monoclinic Zn<sub>2</sub>As<sub>2</sub>O<sub>7</sub> (C2/m), +2% axial strain in the [010] direction by CHGNet 0.3.0 (machine-learned potential) → atomic volume 12.5 Å^3/atom [experimental value: unstrained Zn2As2O7 (C2/c): volume 12.13 Å³/atom (240 K, diffraction)]
SrSnO3 (Imma) by rigid-ion Morse (force field) → atomic volume 13.4 Å^3/atom [experimental value: SrSnO3 (Pnma): volume 13.13 Å³/atom (diffraction)]